With r2SCAN+U, we obtain for ilmenite-type MnSnO<sub>3</sub> a maximum phonon frequency ω<sub>max</sub> at the Gamma point (no NAC) of 616 cm-1, a relative contribution of the strongest band to the total infrared intensity of 31 %, an integrated intensity of the strongest infrared band of 1014 km/mol per formula unit, a ΣI_IR/V (all modes) of 54.68 km/mol per Å³ and a position of the strongest IR band of 442 cm-1.
With r²SCAN, we obtain for Sc5O4N (I4/m) a maximum phonon frequency ω<sub>max</sub> at the Gamma point (no NAC) of 533 cm-1.
With r2SCAN+rVV10, we obtain for scheelite-type KReO<sub>4</sub> a maximum phonon frequency ω<sub>max</sub> at the Gamma point (no NAC) of 1000 cm-1, a wavenumber of the most intense Raman band in the 120–400 cm⁻¹ region of 346 cm-1, a differential Raman cross-section per unit volume of the most intense peak between 120 and 400 cm⁻¹ of 71.4 10⁻⁹ per cm and steradian, a fraction of the full spectrum's integrated Raman intensity due to the strongest line from 120 to 400 cm⁻¹ of 13 % and a Raman efficiency summed over all non-longitudinal modes between 120 and 400 cm⁻¹ of 195.3 10⁻⁹ per cm and steradian.
Calculations on BeTaN<sub>2</sub> (P6<sub>3</sub>mc, No. 186) with r²SCAN yield a maximum phonon frequency ω<sub>max</sub> at the Gamma point (no NAC) of 919 cm-1, a wavenumber of the softest optical phonon of 63 cm-1 and an RMS phonon frequency of 434 cm-1.
With r2SCAN+U, we obtain for Cu3Co2GaO6 (P63/mcm) a maximum phonon frequency ω<sub>max</sub> at the Gamma point (no NAC) of 755 cm-1, a relative contribution of the strongest band to the total infrared intensity of 51 %, an integrated intensity of the strongest infrared band of 2365 km/mol per formula unit, a ΣI_IR/V (all modes) of 37.84 km/mol per Å³ and a position of the strongest IR band of 573 cm-1.
With r²SCAN, we obtain for Li<sub>6</sub>MgU<sub>2</sub>O<sub>7</sub>N<sub>2</sub> (C2/m, No. 12) a maximum phonon frequency ω<sub>max</sub> at the Gamma point (no NAC) of 711 cm-1, a relative contribution of the strongest band to the total infrared intensity of 41 %, an integrated intensity of the strongest infrared band of 8527 km/mol per formula unit, a ΣI_IR/V (all modes) of 113.38 km/mol per Å³ and a position of the strongest IR band of 511 cm-1.
Calculations on AgCuRh<sub>2</sub>O<sub>4</sub> (R-3m, No. 166) with r2SCAN+U yield a maximum phonon frequency ω<sub>max</sub> at the Gamma point (no NAC) of 693 cm-1, a relative contribution of the strongest band to the total infrared intensity of 77 %, an integrated intensity of the strongest infrared band of 2460 km/mol per formula unit, a ΣI_IR/V (all modes) of 32.41 km/mol per Å³ and a position of the strongest IR band of 562 cm-1.
With r²SCAN, we obtain for coesite (SiO<sub>2</sub>) a maximum phonon frequency ω<sub>max</sub> at the Gamma point (no NAC) of 1226 cm-1, an IR intensity ratio I<sub>max</sub>(770–1250 cm⁻¹)/I<sub>total</sub>(full spectrum) of 22 %, an integrated molar absorption coefficient of the strongest IR line from 770 to 1250 cm⁻¹ of 569 km/mol per formula unit, a ΣI_IR/V (770–1250 cm⁻¹) of 53.70 km/mol per Å³ and a frequency of the strongest IR mode between 770 and 1250 cm⁻¹ of 1069 cm-1. Experiment gives SiO2 (rutile (stishovite), P42/mnm) a highest zone-centre phonon of 967 cm⁻¹ (Raman scattering).
With r²SCAN, we obtain for AlGeO3 (P-31m) a maximum phonon frequency ω<sub>max</sub> at the Gamma point (no NAC) of 821 cm-1, a wavenumber of the most intense Raman band in the 120–400 cm⁻¹ region of 353 cm-1, a differential Raman cross-section per unit volume of the most intense peak between 120 and 400 cm⁻¹ of 35.4 10⁻⁹ per cm and steradian, a fraction of the full spectrum's integrated Raman intensity due to the strongest line from 120 to 400 cm⁻¹ of 10 % and a Raman efficiency summed over all non-longitudinal modes between 120 and 400 cm⁻¹ of 61.0 10⁻⁹ per cm and steradian.
Calculations on Na<sub>2</sub>CdBr<sub>4</sub> (Pbam, No. 55) with r2SCAN+rVV10 yield a maximum phonon frequency ω<sub>max</sub> at the Gamma point (no NAC) of 188 cm-1, a wavenumber of the most intense Raman band in the 120–400 cm⁻¹ region of 145 cm-1, a differential Raman cross-section per unit volume of the most intense peak between 120 and 400 cm⁻¹ of 101.0 10⁻⁹ per cm and steradian, a fraction of the full spectrum's integrated Raman intensity due to the strongest line from 120 to 400 cm⁻¹ of 34 % and a Raman efficiency summed over all non-longitudinal modes between 120 and 400 cm⁻¹ of 197.4 10⁻⁹ per cm and steradian.
Calculations on Y<sub>2</sub>Mo<sub>4</sub>O<sub>15</sub> (P2<sub>1</sub>/c, No. 14) with r²SCAN yield a maximum phonon frequency ω<sub>max</sub> at the Gamma point (no NAC) of 985 cm-1, a wavenumber of the most intense Raman band in the 700–1400 cm⁻¹ region of 971 cm-1, a differential Raman cross-section per unit volume of the most intense peak between 700 and 1400 cm⁻¹ of 309.3 10⁻⁹ per cm and steradian, a fraction of the full spectrum's integrated Raman intensity due to the strongest line from 700 to 1400 cm⁻¹ of 27 % and a Raman efficiency summed over all non-longitudinal modes between 700 and 1400 cm⁻¹ of 582.0 10⁻⁹ per cm and steradian.
Calculations on La<sub>2</sub>NpO<sub>4</sub>S (Amm2, No. 38) with r2SCAN+U yield a maximum phonon frequency ω<sub>max</sub> at the Gamma point (no NAC) of 579 cm-1.
With r2SCAN+U, we obtain for La<sub>2</sub>Mn<sub>2</sub>O<sub>7</sub> (Fd-3m, No. 227) a maximum phonon frequency ω<sub>max</sub> at the Gamma point (no NAC) of 595 cm-1, a relative contribution of the strongest band to the total infrared intensity of 56 %, an integrated intensity of the strongest infrared band of 7789 km/mol per formula unit, a ΣI_IR/V (all modes) of 102.39 km/mol per Å³ and a position of the strongest IR band of 323 cm-1.
With r²SCAN, we obtain for Li4UO5 (I4/m) a maximum phonon frequency ω<sub>max</sub> at the Gamma point (no NAC) of 717 cm-1, a relative contribution of the strongest band to the total infrared intensity of 30 %, an integrated intensity of the strongest infrared band of 2348 km/mol per formula unit, a ΣI_IR/V (all modes) of 78.16 km/mol per Å³ and a position of the strongest IR band of 585 cm-1.
Calculations on YAuGa<sub>6</sub> (P4/mmm, No. 123) with r²SCAN yield a maximum phonon frequency ω<sub>max</sub> at the Gamma point (no NAC) of 265 cm-1, a wavenumber of the softest optical phonon of 13 cm-1 and a ν(Y) for oscillation in unison with its own images of 59 cm-1.
With r²SCAN, we obtain for ScTi6Sn4 (R-3m) a maximum phonon frequency ω<sub>max</sub> at the Gamma point (no NAC) of 269 cm-1, a wavenumber of the softest optical phonon of 73 cm-1 and a ν(Sc) for oscillation in unison with its own images of 168 cm-1.
Calculations on BaNi<sub>2</sub>P<sub>8</sub> (Fm-3m, No. 225) with r²SCAN yield a maximum phonon frequency ω<sub>max</sub> at the Gamma point (no NAC) of 516 cm-1 and a wavenumber of the softest optical phonon of -288 cm-1.
Calculations on CaPr<sub>2</sub>YZn<sub>2</sub> (P2<sub>1</sub>/m, No. 11) with r²SCAN yield a maximum phonon frequency ω<sub>max</sub> at the Gamma point (no NAC) of 178 cm-1, a wavenumber of the softest optical phonon of 50 cm-1 and a ν(Ca) for oscillation in unison with its own images of 154 cm-1.
With r2SCAN+rVV10, we obtain for RbPrSe4 (I4/mcm) a maximum phonon frequency ω<sub>max</sub> at the Gamma point (no NAC) of 268 cm-1, a position of the strongest Raman peak of 258 cm-1, an absolute Raman efficiency of the dominant line at wavenumbers greater than 50 cm⁻¹ of 7263.9 10⁻⁹ per cm and steradian, an area fraction of the strongest peak in the Raman spectrum of 68 % and a combined scattering efficiency of all Raman peaks above 50 cm⁻¹ (longitudinal optical phonons omitted) of 10720.4 10⁻⁹ per cm and steradian.
Calculations on TeS<sub>2</sub>O<sub>8</sub> (P-1, No. 2) with r2SCAN+rVV10 yield a maximum phonon frequency ω<sub>max</sub> at the Gamma point (no NAC) of 1406 cm-1, a wavenumber of the most intense Raman band in the 120–400 cm⁻¹ region of 329 cm-1, a differential Raman cross-section per unit volume of the most intense peak between 120 and 400 cm⁻¹ of 274.5 10⁻⁹ per cm and steradian, a fraction of the full spectrum's integrated Raman intensity due to the strongest line from 120 to 400 cm⁻¹ of 18 % and a Raman efficiency summed over all non-longitudinal modes between 120 and 400 cm⁻¹ of 692.1 10⁻⁹ per cm and steradian.
With r²SCAN, we obtain for MgS2 (Pnnm) a maximum phonon frequency ω<sub>max</sub> at the Gamma point (no NAC) of 506 cm-1, a relative contribution of the strongest band to the total infrared intensity of 33 %, an integrated intensity of the strongest infrared band of 283 km/mol per formula unit and a ΣI_IR/V (all modes) of 14.93 km/mol per Å³.
With r²SCAN, we obtain for YSc2N (P63/mmc) a maximum phonon frequency ω<sub>max</sub> at the Gamma point (no NAC) of 427 cm-1, a wavenumber of the softest optical phonon of 44 cm-1 and a ν(Y) for oscillation in unison with its own images of 70 cm-1.